Simulation summary

| crystal | space group | case | functional | remark | result | experiment |
|---|---|---|---|---|---|---|
| BaF₆Ru | R3̄ | - | DFT (r2SCAN) | the magnetic order is undecided | highest magnetic moment on any atom 1.16 Bohr magnetons; magnetization 0.20 T; E(lowest non-FM order) − E(FM) 0.0 meV per magnetic atom | - |
| AcBiOF4 | P3m1 | - | hybrid DFT (HSE06) | - | theoretical smallest direct gap 6.70 eV | - |
| strontium monotelluride (SrTe) | P6₃/mmc | - | hybrid DFT (HSE06) | - | theoretical smallest direct gap 2.92 eV | SrTe (Fm-3m): smallest direct gap 3.6 eV (optical spectroscopy) |
| dilanthanum trisulfide (La₂S₃) | P4̄m2 | - | r2SCAN+rVV10 | - | ρ 4.77 g/cm³; cohesive energy 6.01 eV atom⁻¹ | La2S3 (phase not stated): density 4.911 g/cm³, cohesive energy 6.04 eV per atom (heats of formation) |
| Mo₅Y | C2/m | - | DFT (r2SCAN) | the magnetic order is undecided | highest magnetic moment on any atom 0.20 Bohr magnetons; magnetization 0.01 T; absolute value of the spin polarization at EF 1 %; E(lowest non-FM order) − E(FM) -1 meV per magnetic atom | - |
| MoOS₃Sr₂ | P1 | - | DFT (r2SCAN) | - | ρ 4.21 g/cm³; formation energy ΔEcp relative to the most competing phases 124 meV/atom; cohesive energy 4.96 eV atom⁻¹; N(EF) 0.19 per eV per atom | - |
| CuInTe₄Zr | Pm | - | r2SCAN+rVV10 | - | ΔHf -0.58 eV atom⁻¹ | - |
| Hf2MnIr | Fm-3m | (331) surface, no spin | DFT (r2SCAN) | - | WF 3.96 eV | - |
| Mo₂Se₅Sn | P6₃mc | - | r2SCAN+rVV10 | - | ΔHf -0.56 eV atom⁻¹ | - |
| Bi₅LaO₉ | Cm | - | G0W0 from r2SCAN (with r2SCAN's spin-orbit coupling added) | - | theoretical lowest direct G₀W₀ quasiparticle gap including SOC 2.15 eV; theoretical Eg,dir − Eg (G0W0+SOC) 0.02 eV | - |
| VO | P63/mmc | - | r2SCAN+U | - | magnetic moment per atom 0.00 Bohr magnetons per atom | - |
| Fe₂SiV₅ | Pn3̄m | - | DFT (r2SCAN) | - | magnetic moment per atom 0.37 Bohr magnetons per atom | - |
| AlNiZn₂ | Cmcm | - | DFT (r2SCAN) | - | ΔHf -0.31 eV atom⁻¹ | - |
| AsCoCuO₅ | P1̄ | - | r2SCAN+U+rVV10 | - | volume 10.7 A^3/atom | - |
| As₆Ge₂NbTa | R3̄m | - | r2SCAN+rVV10 | - | magnetic moment per atom 0.00 Bohr magnetons per atom | - |
| Al₂O₅Ru | P1̄ | - | DFT (r2SCAN) | - | ΔHf -2.38 eV atom⁻¹ | - |
| Au₃PdV | Cm | - | DFT (r2SCAN) | - | bulk modulus K 156 GPa | - |
| tellurium(IV) fluoride (TeF₄) | P2₁2₁2₁ | - | r2SCAN+rVV10 | - | G 13 GPa; E-modulus 32 GPa | - |
| CoGa₂O₅ | P1̄ | - | r2SCAN+U | - | ΔHf -1.60 eV atom⁻¹ | - |
| NH4CrCl3 | Cc | - | r2SCAN+rVV10 | - | highest magnetic moment on any atom 3.41 Bohr magnetons; magnetization 0.00 T; E(lowest non-FM order) − E(FM) -23.8 meV per magnetic atom | - |
| Ag₃As₅Ru₂ | P2₁/c | - | r2SCAN+rVV10 | - | ΔHf -0.23 eV atom⁻¹ | - |
| Cs₄NNaPbS₃ | P1 | - | DFT (r2SCAN) | - | volume 37.2 A^3/atom | - |
| Fe₉Si | P6₃/mmc | - | DFT (r2SCAN) | - | ρ 7.48 g/cm³; cohesive energy 4.69 eV atom⁻¹; N(EF) 0.581 per eV per atom | Fe0.9Si0.1 (disordered bcc solid solution, Im-3m): density 7.55 g/cm³ (298 K, approximate value) |
| IrRu₃ | Pm3̄m | - | DFT (r2SCAN) | - | ΔHf 0.03 eV atom⁻¹ | - |
| strontium diiodide (SrI₂) | Pbca | - | DFT (r2SCAN) | - | volume 42.7 A^3/atom | volume 41.45 Å³/atom (diffraction) |
| Mo₂O₇Sn | C2/c | - | r2SCAN+rVV10 | - | N(EF) 0.308 per eV per atom | - |
| BiGeSe₄ | P1̄ | - | r2SCAN+rVV10 | - | ρ 5.51 g/cm³; formation energy ΔEcp relative to the most competing phases 101 meV/atom; cohesive energy 3.14 eV atom⁻¹ | - |
| Ba₂Fe₃O₇ | P4̄2₁m | - | DFT (r2SCAN) | - | ΔHf -2.15 eV atom⁻¹ | - |
| ordered MgSe₀.₆S₀.₄ | P1̄ | - | r2SCAN+rVV10 | - | ρ 3.67 g/cm³; formation energy ΔEcp relative to the most competing phases 12 meV/atom; cohesive energy 3.89 eV atom⁻¹ | - |
| Ag₂₆O₃₄W₇ | P2 | - | hybrid DFT (HSE06) | - | theoretical smallest direct gap 1.53 eV; ρ 7.26 g/cm³; formation energy ΔEcp relative to the most competing phases 31 meV/atom | - |
| LuSc3Mo2N6 | C222 | - | DFT (r2SCAN) | - | highest magnetic moment on any atom 1.13 Bohr magnetons; magnetization 0.00 T | - |
| orthorhombic lithium selenoindate | - | - | the Wannier-Mott model (on r2SCAN's masses and permittivity) | by the Wannier-Mott model | theoretical exciton binding energy included in the optical gap 0.09 eV | - |